Calculated properties

Ge$_4$RuP$_4$ in P1 by CAM-B3LYP -> computed widest DOS gap near the Fermi level E$_F$ 4.604 eV, computed highest occupied to lowest unoccupied eigenvalue gap 4.604 eV
sphalerite-type cadmium selenide by LDA -> effective mass of electrons 0.04 mₑ; vs measured: CdSe (F-43m): electron mass 0.119 m_e (film, doped, 10.5 nm, 4.2 K, cyclotron resonance)
YCuBC in P4/nmm, Co substitutional on Cu, on 1 of 8 sublattice sites by TM -> D(E) averaged from about 0.4 eV below to about 0.4 eV above E$_F$ 0.315 states/eV per atom
RhSeI in P2$_1$/m, sheet, 2 layers thick by LDA -> cleavage energy 0.16 J/m^2
rock-salt YSb in Fm-3m, (001) surface, 18.4 Å film by r2SCAN+rVV10 -> γ$_{surf}$ 0.73 J/m^2
Zr4Pt4SnGeSi2 in Pm by r²SCAN -> formation energy -1.13 eV per atom
ordered YOBr$_{0.5}$I$_{0.5}$ in P4mm by r2SCAN+D3(BJ) -> cell parameter a 3.878 Å, cell length c 8.761 Å
LiSr$_2$RuO$_6$ in I4/m, (100)-oriented surface, 5.4-Å-thick slab by LDA -> CBM depth below vacuum 5.71 eV
ordered Si$_{0.5}$Sn$_{0.5}$ in Pmna, (100)-oriented surface, H-terminated 6.3 Å slab by HSE06 -> ionization energy 5.03 eV
Pt$_3$Ni, (100) film, ~8 Å thick, outermost Ni replaced by Co by HISS -> D(E) averaged from about 0.2 eV below to about 0.2 eV above E$_F$ 0.337 states/eV per atom, spin polarization near E$_F$ -23.04 %, maximum local spin moment 2.605 μB
Mg$_4$RhNi in P4/mmm by LDA (remark: doubtful) -> D(E) averaged from about 0.2 eV below to about 0.2 eV above E$_F$ 0.389 states/eV per atom
Ni$_2$Ge$_3$O$_8$ in C2/m, (110)-oriented surface, 9.8-Å-thick slab by PBEsol -> net spin moment 0.31 μB/atom
Ga$_4$Al$_2$AsSb$_5$ in C2, (100)-oriented surface, 19.2-Å-thick slab by PBEsol -> computed E$_g$ 0.46 eV
tantalum disulfide (TaS$_2$) in R$\bar{3}$m, Nb substitutional on Ta, on 1 of 8 sublattice sites by optB88-vdW -> D(E) averaged from about 0.4 eV below to about 0.4 eV above E$_F$ 0.471 states/eV per atom
YNiIn in P-62m, (10-10) surface, 19.1 Å film by r²SCAN -> γ$_{surf}$ 1.50 J/m^2
Ir3RhIn4 in I4/mmm by MACE-MPA-0 (machine-learned potential) (remark: doubtful: the cell is unstable against strain in DFT) -> Voigt–Reuss–Hill shear modulus 40.49 GPa, VRH-averaged elastic modulus E 112.5 GPa, stiffness matrix element C11 255.0 GPa, stiffness matrix element C12 90.08 GPa, stiffness matrix element C13 160.5 GPa, stiffness matrix element C33 185.9 GPa